MnCd3Te4 [P-43m] by r²SCAN (remark: not the ground state) => average electron effective mass 0.09 m_0
Ni2In-type Mg2Si by LDA => E_form 0.2 eV/atom [expt.: Mg2Si (Fm-3m): formation enthalpy = -67 kJ/mol]
SbP3 [R3] by r²SCAN => V/N 23 Å^3/atom
Ti3ZnN [P6_3/mmc] by PET-OMat-S (machine-learned potential) => V/N 14 Å^3/atom
FeCo2AlC [P4/mmm], +2% biaxial strain in the (100) plane by HSE => density of states N(E) averaged over approximately E_F ± 0.2 eV 0.078 states/eV per atom, spin polarization ratio near the Fermi energy 54.08 %, largest on-site spin moment 2.657 Bohr magnetons
Cu2Te2Se [R-3m] by GGA-PBEsol (remark: without LO-TO splitting) => ω_max(Γ) 162 cm^-1
ordered ScOI0.25Br0.75 [Cm] by rVV10 (remark: doubtful) => harmonic average of the effective mass of holes over crystal directions 0.758 m_0
Zr3MoS4Se2Te2 [P1] by r2SCAN+D3(BJ) => V/N 24 Å^3/atom
cotunnite (PbCl2) [Pnma] by PET-OMAD-S (machine-learned potential) => V/N 26 Å^3/atom [expt.: volume = 25.91 Å³/atom (diffraction)]
CrSbF6 [R-3], +4.5% shear strain between [1-100] and [0001] by PET-OMat-S (machine-learned potential) (remark: without LO-TO splitting) => ω_max(Γ) 539 cm^-1
Si5CGe4 [I-4m2], +1.2% shear strain between [110] and [001] by GGA-PBEsol (remark: without LO-TO splitting) => ω_max(Γ) 517 cm^-1
BeOsSi [I4mm] by B3LYP => calculated energy gap 1.6 eV
Hf3ZrGe4Sb4 [I4mm] by r2SCAN+SOC => V/N 21 Å^3/atom
GeAlGaO4 [Cc] by r²SCAN => ε_s 8
Pb5Si3 [Pm] by MACE-MPA-0 (machine-learned potential) => minimum optical phonon frequency ω_min at the Γ point (imaginary modes negative) 25.35 cm^-1
CdHg4STe4 [Imm2] by SOGGA11 (remark: without LO-TO splitting) => ω_max(Γ) 198 cm^-1
CaCo2Ge2 [I4/mmm], on the lattice of BaCo2Ge2 by WC => density of states N(E) averaged over approximately E_F ± 0.2 eV 0.410 states/eV per atom
ordered Cd0.5Hg0.5S0.25Se0.5Te0.25 [C2] by N12 => E_form -0.3 eV/atom
SrYO4 [Cm] by MACE-MPA-0 (machine-learned potential) => E_form -2.5 eV/atom
In2BiTe [R-3m] by r²SCAN => E_form -0.2 eV/atom
ordered Cu2Al0.5Ga0.5S3 [Cm] by GGA-PBEsol => bulk modulus K 91 GPa
TiMo7 [P4/mmm], -2% biaxial strain in the (001) plane by LDA => calculated energy gap 0.0 eV
NaK2F3 [I4/mmm] by LDA (remark: doubtful) => harmonic average of the effective mass of holes over crystal directions 3.073 m_0
Ba2Zn2Sb2O [P6_3/mmc] by r²SCAN => E_form -1.3 eV/atom
Ta3Cu2 [I4/mmm] by HSE => calculated energy gap 0.0 eV
chalcopyrite CdSnP2 by HSE => minimum optical phonon frequency ω_min at the Γ point (imaginary modes negative) 62.42 cm^-1
NaBaAgSnS4 [I-4] by GGA-PBEsol => mean electronic dielectric constant ε_∞ 6.061, orientationally averaged refractive index in the long-wavelength limit 2.462
Cu5Sn [R32] by r²SCAN => mass per unit volume 9.195 g/cm^3, average nearest-neighbor distance 2.603 Å, cell parameter a 4.600 Å, unit-cell edge length c 12.90 Å, Sn-site bond length averaged over the 12 nearest neighbours 2.656 Å
Ruddlesden-Popper Ba2SnO4 by GW (G₀W₀@r2SCAN) => calculated energy gap 4.7 eV
ordered PbS0.25Se0.5Te0.25 [R3m], +3% biaxial strain in the (11-20) plane, other dimensions held by HSE (remark: without LO-TO splitting) => ω_max(Γ) 199 cm^-1
AgAl [Pnma] by GGA-PBEsol => mass per unit volume 6.667 g/cm^3, average nearest-neighbor distance 2.672 Å, cell parameter a 6.584 Å, b 3.039 Å, unit-cell edge length c 6.714 Å, Ag-site bond length averaged over the 10 nearest neighbours 2.796 Å
Ir2MnGa [P4/mmm] by LDA (VWN) => density of states N(E) averaged over approximately E_F ± 0.2 eV 0.681 states/eV per atom, average band velocity magnitude at E_F 2.789 10⁵ m/s, spin polarization ratio near the Fermi energy 85.75 %, largest on-site spin moment 3.488 Bohr magnetons